Simulation summary

With LAK, we obtain for GaAl3NPAs2 [Cm, #8] a median optical excitation energy of 5.421 eV. When unstrained InTe (Fm-3m) is measured, the volume is 29.22 Å³/atom (diffraction). Calculations on tetragonal indium monotelluride [I4/mcm, #140] (ε_[001] = +0.8%, uniaxial) with DFT-PBEsol yield a volume of 30.6 Å³/atom. With DFT-PBEsol, we obtain for Mo2Si3 [P-4c2, #116] a volume of 15.1 Å³/atom. Calculations on GaBN2 [P3m1, #156] (biaxial ε_∥ = +1%, (0001) plane) with DFT-HSE06 yield an effective mass of electrons of 0.37 m_e. With PET-OMat-S (machine-learned potential), we obtain for Co2IrGeSi2 [Amm2, #38] an enthalpy of formation of -0.23 eV per atom. With DFT-HSE06, we obtain for SnIn2BaO6 [R-3, #148] (remark: doubtful: it includes the strain energy of another functional's geometry) an enthalpy of formation of -1.95 eV per atom. Calculations on Cd2Hg2S3Se [Pmm2, #25] with DFT-r2SCAN yield a hole effective mass m_h* harmonically averaged over directions of 0.155 m_e and a median optical excitation energy of 4.285 eV. Calculations on IrTi4Zr [C2/m, #12] (ε_biax = +2.25% in the (001) plane, all other strains zero) with DFT-r2SCAN yield an electronic density of states near the Fermi level (within about 0.2 eV) of 0.950 states/eV per atom, an energy difference ΔE with respect to the unstrained lattice of 15.15 meV/atom and a mean in-plane stress σ_∥ (positive = tensile) of 6.615 GPa. Measurements on SnCo2Fe (Fm-3m) find a saturation moment per atom of 1.295 μB (film, 5 K, magnetometry). With PBEsol+SOC, we obtain for SnCo2Fe [P4/mmm, #123] (biaxial ε_∥ = -1.6%, (001) plane) a magnetic moment per atom of 1.25 μB/atom. With DD-RSH-CAM, we obtain for Bi4SSeTe4 [Cm, #8] a calculated minimum direct band gap of 0.955 eV. Calculations on indium fluoride [R-3c, #167] with DFT-r2SCAN yield an effective mass of electrons of 0.50 m_e. Experiment gives TiNi (P21/m) at ambient pressure a volume of 13.64 Å³/atom (diffraction). Calculations on B2 TiNi (under 8 GPa pressure) with r2SCAN-L yield a volume of 12.9 Å³/atom. Calculations on Sc3LaO6 [Imm2, #44] with SevenNet-0+D3(BJ) (machine-learned potential) yield an enthalpy of formation of -3.58 eV per atom. With MACE-MPA-0 (machine-learned potential), we obtain for Ga2AuAgS8 [P-1, #2] an enthalpy of formation of -0.11 eV per atom. With MACE-MPA-0 (machine-learned potential), we obtain for NbTi2CrN4 [R3m, #160] an incompressibility of 260 GPa. Calculations on Ni2Se3 [R-3, #148] (biaxial ε_∥ = -0.5%, (0001) plane) with rMS-RPBEl yield an electronic density of states near the Fermi level (within about 0.2 eV) of 0.585 states/eV per atom. Experimentally, AgSbTe2 (rocksalt, Fm-3m) has a band gap of 0.01 eV. Calculations on silver antimony telluride [Cmmm, #65] with DFT-HSE06 yield a calculated band gap of 0.00 eV. With DFT-PBEsol, we obtain for Bi2AuK2Cs3 [R-3m, #166] (sheared by +1.8% between the [0001] and [11-20] axes) a hole effective mass m_h* harmonically averaged over directions of 0.837 m_e, an energy difference ΔE with respect to the unstrained lattice of 0.170 meV/atom and a τ of 0.087 GPa. With r2SCAN0, we obtain for C6H18Cr2N12 [R-3, #148] (ε_[1-100] = +1.6%, uniaxial) a magnetic moment per atom of 0.16 μB/atom. Calculations on IrAu7 [Fm-3m] with OFR2 yield an electronic density of states near the Fermi level (within about 0.2 eV) of 0.551 states/eV per atom. With optB88-vdW, we obtain for La3CP [Cmcm, #63] an electronic density of states near the Fermi level (within about 0.2 eV) of 0.923 states/eV per atom. With SCAN+rVV10, we obtain for SnAs4Se7 [P-3m1, #164] a volume of 23.5 Å³/atom. Calculations on AuHf4AsO2 [P-6m2, #187] with DFT-r2SCAN yield an electronic density of states near the Fermi level (within about 0.2 eV) of 0.469 states/eV per atom. With DFT-r2SCAN, we obtain for Cu2AgAsSe4 [P-42m, #111] (remark: doubtful: it relaxed to a cell whose proportions differ from the given one's by over 8%; without LO-TO splitting) a highest phonon wavenumber at q = 0 (without LO–TO splitting) of 203 cm^-1.